DFT results

Task: estimate the PET-OMAD, harmonic (on a structure that the potential relaxed and DFT didn't) result for KInGeTe$_{4}$ in I222 (element: In).
Answer: lowest Γ-point optical phonon frequency from a machine-learned potential (negative if imaginary) 11 cm^-1, highest zone-centre mode wavenumber from an ML force field neglecting LO/TO splitting 225 cm^-1, lowest phonon frequency at cell-doubling wavevectors from a machine-learning potential (negative if imaginary) 13 cm^-1, largest imaginary phonon frequency from a machine-learning potential (given as negative, 0 if none) 0 cm^-1, highest phonon wavenumber calculated with a machine-learning force field 231 cm^-1 and mean phonon frequency ⟨ω⟩ (MLIP) 104 cm^-1

Task: estimate the a learned potential, harmonic, on a structure that the potential relaxed and DFT didn't result for Bi$_{2}$Sn$_{3}$Se$_{6}$ in C2/m.
Answer: lowest Γ-point optical phonon frequency from a machine-learned potential (negative if imaginary) 18 cm^-1, highest zone-centre mode wavenumber from an ML force field neglecting LO/TO splitting 153 cm^-1, lowest phonon frequency at cell-doubling wavevectors from a machine-learning potential (negative if imaginary) 25 cm^-1, largest imaginary phonon frequency from a machine-learning potential (given as negative, 0 if none) 0 cm^-1, highest phonon wavenumber calculated with a machine-learning force field 172 cm^-1 and mean phonon frequency ⟨ω⟩ (MLIP) 92 cm^-1

Task: estimate the a learned potential, harmonic, on a structure that the potential relaxed and DFT didn't result for CaAl2Si2O8 in P-4n2 (element: Ca).
Answer: lowest Γ-point optical phonon frequency from a machine-learned potential (negative if imaginary) -84 cm^-1, highest zone-centre mode wavenumber from an ML force field neglecting LO/TO splitting 1095 cm^-1, lowest phonon frequency at cell-doubling wavevectors from a machine-learning potential (negative if imaginary) -70 cm^-1, largest imaginary phonon frequency from a machine-learning potential (given as negative, 0 if none) -84 cm^-1 and highest phonon wavenumber calculated with a machine-learning force field 1125 cm^-1

Q: What does a learned potential, harmonic, on a structure that the potential relaxed and DFT didn't give for V3PTe3 in P63/m (element: Te)?
A: The lowest Γ-point optical phonon frequency from a machine-learned potential (negative if imaginary) is 56 cm^-1, the highest zone-centre mode wavenumber from an ML force field neglecting LO/TO splitting is 391 cm^-1, the lowest phonon frequency at cell-doubling wavevectors from a machine-learning potential (negative if imaginary) is 32 cm^-1, the largest imaginary phonon frequency from a machine-learning potential (given as negative, 0 if none) is 0 cm^-1, the highest phonon wavenumber calculated with a machine-learning force field is 396 cm^-1 and the mean phonon frequency ⟨ω⟩ (MLIP) is 193 cm^-1.

Task: estimate the a learned potential, harmonic, on a structure that the potential relaxed and DFT didn't result for ZrWH$_{8}$ in I$\bar{4}$ (element: H).
Answer: lowest Γ-point optical phonon frequency from a machine-learned potential (negative if imaginary) 113 cm^-1, highest zone-centre mode wavenumber from an ML force field neglecting LO/TO splitting 1889 cm^-1, lowest phonon frequency at cell-doubling wavevectors from a machine-learning potential (negative if imaginary) -94 cm^-1, largest imaginary phonon frequency from a machine-learning potential (given as negative, 0 if none) -95 cm^-1 and highest phonon wavenumber calculated with a machine-learning force field 1889 cm^-1

Task: estimate the a learned potential, harmonic, on a structure that the potential relaxed and DFT didn't result for Heusler ScPt$_{2}$Sn.
Answer: lowest Γ-point optical phonon frequency from a machine-learned potential (negative if imaginary) 38 cm^-1, highest zone-centre mode wavenumber from an ML force field neglecting LO/TO splitting 230 cm^-1, lowest phonon frequency at cell-doubling wavevectors from a machine-learning potential (negative if imaginary) -22 cm^-1, largest imaginary phonon frequency from a machine-learning potential (given as negative, 0 if none) -41 cm^-1 and highest phonon wavenumber calculated with a machine-learning force field 252 cm^-1

Task: estimate the a learned potential, harmonic, on a structure that the potential relaxed and DFT didn't result for K$_{6}$CdTe$_{4}$ in R3m.
Answer: lowest Γ-point optical phonon frequency from a machine-learned potential (negative if imaginary) -40 cm^-1, highest zone-centre mode wavenumber from an ML force field neglecting LO/TO splitting 163 cm^-1, lowest phonon frequency at cell-doubling wavevectors from a machine-learning potential (negative if imaginary) -43 cm^-1, largest imaginary phonon frequency from a machine-learning potential (given as negative, 0 if none) -43 cm^-1 and highest phonon wavenumber calculated with a machine-learning force field 173 cm^-1

Task: estimate the PET-MAD, harmonic, on a structure that the potential relaxed and DFT didn't result for YAg$_{3}$Al$_{2}$ in P6/mmm (element: Y).
Answer: lowest Γ-point optical phonon frequency from a machine-learned potential (negative if imaginary) 26 cm^-1, highest zone-centre mode wavenumber from an ML force field neglecting LO/TO splitting 309 cm^-1, lowest phonon frequency at cell-doubling wavevectors from a machine-learning potential (negative if imaginary) -25 cm^-1, largest imaginary phonon frequency from a machine-learning potential (given as negative, 0 if none) -25 cm^-1 and highest phonon wavenumber calculated with a machine-learning force field 327 cm^-1

Q: What does a learned potential, harmonic, on a structure that the potential relaxed and DFT didn't give for CsMgIrCl6 in Imma (element: Cs)?
A: The lowest Γ-point optical phonon frequency from a machine-learned potential (negative if imaginary) is -9 cm^-1, the highest zone-centre mode wavenumber from an ML force field neglecting LO/TO splitting is 395 cm^-1, the lowest phonon frequency at cell-doubling wavevectors from a machine-learning potential (negative if imaginary) is -44 cm^-1, the largest imaginary phonon frequency from a machine-learning potential (given as negative, 0 if none) is -44 cm^-1 and the highest phonon wavenumber calculated with a machine-learning force field is 399 cm^-1.

Task: estimate the PET-MAD, harmonic (on a structure that the potential relaxed and DFT didn't) result for SrCdS$_{2}$ in I$\bar{4}$2d (element: Sr).
Answer: lowest Γ-point optical phonon frequency from a machine-learned potential (negative if imaginary) 69 cm^-1, highest zone-centre mode wavenumber from an ML force field neglecting LO/TO splitting 300 cm^-1, lowest phonon frequency at cell-doubling wavevectors from a machine-learning potential (negative if imaginary) -72 cm^-1, largest imaginary phonon frequency from a machine-learning potential (given as negative, 0 if none) -72 cm^-1 and highest phonon wavenumber calculated with a machine-learning force field 325 cm^-1

Task: estimate the PET-MAD, harmonic (on a structure that the potential relaxed and DFT didn't) result for AgCuIn$_{2}$I$_{4}$ in I$\bar{4}$2m (element: Cu).
Answer: lowest Γ-point optical phonon frequency from a machine-learned potential (negative if imaginary) 8 cm^-1, highest zone-centre mode wavenumber from an ML force field neglecting LO/TO splitting 138 cm^-1, lowest phonon frequency at cell-doubling wavevectors from a machine-learning potential (negative if imaginary) 6 cm^-1, largest imaginary phonon frequency from a machine-learning potential (given as negative, 0 if none) 0 cm^-1, highest phonon wavenumber calculated with a machine-learning force field 138 cm^-1 and mean phonon frequency ⟨ω⟩ (MLIP) 62 cm^-1

Task: estimate the a learned potential, harmonic, on a structure that the potential relaxed and DFT didn't result for CaPtGe in Pnma (element: Ge).
Answer: lowest Γ-point optical phonon frequency from a machine-learned potential (negative if imaginary) 61 cm^-1, highest zone-centre mode wavenumber from an ML force field neglecting LO/TO splitting 245 cm^-1, lowest phonon frequency at cell-doubling wavevectors from a machine-learning potential (negative if imaginary) 43 cm^-1, largest imaginary phonon frequency from a machine-learning potential (given as negative, 0 if none) 0 cm^-1, highest phonon wavenumber calculated with a machine-learning force field 249 cm^-1 and mean phonon frequency ⟨ω⟩ (MLIP) 148 cm^-1

Q: What does a learned potential, harmonic, on a structure that the potential relaxed and DFT didn't give for HgI4 in C2/c?
A: The lowest Γ-point optical phonon frequency from a machine-learned potential (negative if imaginary) is 11 cm^-1, the highest zone-centre mode wavenumber from an ML force field neglecting LO/TO splitting is 160 cm^-1, the lowest phonon frequency at cell-doubling wavevectors from a machine-learning potential (negative if imaginary) is 6 cm^-1 and the highest phonon wavenumber calculated with a machine-learning force field is 166 cm^-1.

Task: estimate the a learned potential, harmonic, on a structure that the potential relaxed and DFT didn't result for ZrV$_{2}$H$_{3}$ in Cc (element: H).
Answer: lowest Γ-point optical phonon frequency from a machine-learned potential (negative if imaginary) 159 cm^-1, highest zone-centre mode wavenumber from an ML force field neglecting LO/TO splitting 1544 cm^-1, lowest phonon frequency at cell-doubling wavevectors from a machine-learning potential (negative if imaginary) 113 cm^-1, largest imaginary phonon frequency from a machine-learning potential (given as negative, 0 if none) 0 cm^-1, highest phonon wavenumber calculated with a machine-learning force field 1546 cm^-1 and mean phonon frequency ⟨ω⟩ (MLIP) 758 cm^-1

Task: estimate the PET-OMAD, harmonic (on a structure that the potential relaxed and DFT didn't) result for Tl2YCuTe3 in R3m (element: Cu).
Answer: lowest Γ-point optical phonon frequency from a machine-learned potential (negative if imaginary) 35 cm^-1, highest zone-centre mode wavenumber from an ML force field neglecting LO/TO splitting 197 cm^-1, lowest phonon frequency at cell-doubling wavevectors from a machine-learning potential (negative if imaginary) 20 cm^-1, largest imaginary phonon frequency from a machine-learning potential (given as negative, 0 if none) 0 cm^-1, highest phonon wavenumber calculated with a machine-learning force field 210 cm^-1 and mean phonon frequency ⟨ω⟩ (MLIP) 87 cm^-1

Task: estimate the a learned potential, harmonic, on a structure that the potential relaxed and DFT didn't result for Na$_{3}$AlF$_{6}$ in Ia$\bar{3}$d.
Answer: lowest Γ-point optical phonon frequency from a machine-learned potential (negative if imaginary) -86 cm^-1, highest zone-centre mode wavenumber from an ML force field neglecting LO/TO splitting 667 cm^-1, lowest phonon frequency at cell-doubling wavevectors from a machine-learning potential (negative if imaginary) -90 cm^-1, largest imaginary phonon frequency from a machine-learning potential (given as negative, 0 if none) -90 cm^-1 and highest phonon wavenumber calculated with a machine-learning force field 670 cm^-1
In the lab, Na3AlF6 (P21/c) shows a highest zone-centre phonon of 608 cm⁻¹ (powder, 295 K, ATR infrared).